LuFe4Al8 (I4/mmm): theory against experiment

Volume: calculated: PBE 14.41 Å³/atom; r²SCAN 14.36 Å³/atom | measured: 14.77 Å³/atom (diffraction)
Lattice constant a: calculated: PBE 8.653 Å; PBEsol 8.566 Å; r²SCAN 8.658 Å | measured: 8.687 Å (CeMn4Al8 type)
Lattice constant c: calculated: r²SCAN 4.979 Å; PBE 5.011 Å; PBEsol 4.957 Å | measured: 5.044 Å (diffraction)